[r2SCAN+D3(BJ)] InN, (10-10) surface plane, d_slab = 12.2 Å: calculated direct band gap = 0.335 eV [lab value: bulk InN (P63mc): band gap 0.67 eV (direct)]
[HSE03] ordered PbS0.5Se0.5 in No. 166: calculated direct band gap = 0.815 eV [lab value: PbS0.5Se0.5 (alloy, Fm-3m): band gap 0.33 eV (300 K)]
[r²SCAN] YTaO4 in No. 4: calculated direct band gap = 3.846 eV [lab value: YTaO4 (C2/c): band gap 5.0 eV (transmittance)]
[WC] ordered Hf0.5Ti0.5O2 in No. 12: calculated direct band gap = 2.985 eV